First-principles data

[r2SCAN] HfGeAs (space group P4/nmm): ρ(300 K) = 19.9 μΩ-cm
[r²SCAN+D4] alpha-ZrNCl (space group Pmmn): electron density-of-states effective mass = 1.55 m_0, smallest vertical gap to the next band up among states near the conduction band edge = 1.07 eV, m*e along the lightest axis = 0.35 m_0, CB to CB+1 separation ΔE at the CBM k-point = 1.24 eV, hole density-of-states effective mass = 1.59 m_0, minimum VB1–VB2 splitting over states near the VBM = 0.94 eV
[HSE06] Rb2HfF6 (space group P-3m1): atomic volume = 18.1 A^3/atom [experimental value: volume 17.43 Å³/atom (diffraction)]
[r2SCAN] Y5In2As (space group Amm2): majority-minus-minority spin polarisation of the current = 0.0 %, smallest principal plasma frequency = 0.82 eV, largest principal plasma frequency = 1.11 eV, ρλ = 77.0 10⁻¹⁶ Ω m², ρλ along the best axis = 65.1 10⁻¹⁶ Ω m², highest ρλ among the transport axes = 104.8 10⁻¹⁶ Ω m²
[r²SCAN, for the best-conducting or the mean polarisation] NaHf2S4 (sodium hafnium sulfide) (space group P2/m): lowest plasmon resonance energy (max-conductivity or avg. polarization) = 1.50 eV
[r²SCAN+rVV10] In4Se3S (space group R3m): calculated Kane energy EP of the lowest direct interband transition = 2.98 eV
[r2SCAN] Mg4HgIn intermetallic (space group Pmmm): heat of formation = -0.12 eV atom⁻¹
[r²SCAN, harmonic] W2Te3O15 (space group C2/c): upper-to-lower edge frequency ratio of the lowest phonon band gap (r2SCAN, 1 if no gap) = 1.17, highest phonon frequency calculated with r2SCAN = 1061 cm⁻¹, minimum optical phonon frequency at q = 0 (r2SCAN, imaginary given as negative) = 49 cm⁻¹, r2SCAN Te-projected mean phonon frequency ⟨ω⟩ = 255 cm⁻¹, 1D u_rms(Te) at 298 K (r2SCAN) = 0.05 angstrom, 1D u_rms(Te) at 0 K (r2SCAN) = 0.0267 angstrom
[PBEsol] CaRuGe (calcium ruthenium germanide) (space group P4/nmm): intrinsic (phonon-limited) resistivity along the easy transport direction at 300 K = 39.90 μΩ-cm, resistivity anisotropy ρ_max/ρ_min = 4.66, electron-phonon resistivity at 77 K in the Ziman approximation = 8.73 μΩ-cm, temperature coefficient of resistivity (TCR) due to electron-phonon scattering at 300 K = 0.36 % per K, electron momentum relaxation time at 300 K (Drude model) = 18.6 fs, DFT-PBEsol intraband plasma frequency = 2.21 eV
[r²SCAN+rVV10] CaHgCl4 (calcium mercury chloride) (space group I41/a): mean refractive index change per unit pressure = 10.63 10⁻³ per GPa, max. stress optical coefficient (SOC) = 20.49 per TPa, max. AOFM for longitudinal acoustic waves = 6.05 10⁻¹⁵ s³/kg, Brillouin figure (n⁷p²/ρv)_max = 163 10⁻⁹ m² s/kg
[r²SCAN+rVV10] Cs2AgAlAs2 (space group Ibam): compression modulus = 26 GPa
[r2SCAN] Cs2Pb2O3 (cesium lead oxide) (space group I213): heat of formation = -1.39 eV atom⁻¹
[strained cells' stresses (r²SCAN+rVV10)] MgS2 (magnesium sulfide) (space group Pa-3), temperature: 300, carriers: holes, doping: 19: longitudinal elastic modulus (AMSET input) = 127 GPa
[DD-RSH-CAM with spin-orbit coupling] CsClF (space group I4/mmm): calculated smallest vertical gap relative to the band gap Eg, both from DD-RSH-CAM = 0.00 eV
[r²SCAN+rVV10] CsPdTlP2 (cesium palladium thallium phosphide) (space group Cmcm): lowest Γ-point optical vibrational wavenumber = 26 cm⁻¹, ω_max(Γ) with LO–TO splitting = 501 cm⁻¹
[r2SCAN] NaTlO2 (sodium thallium oxide) (space group R-3m): calculated density = 8.02 g/cm3, energy above the lowest-energy combination of other phases = -151 meV/atom, crystal binding energy relative to isolated atoms = 3.42 eV atom⁻¹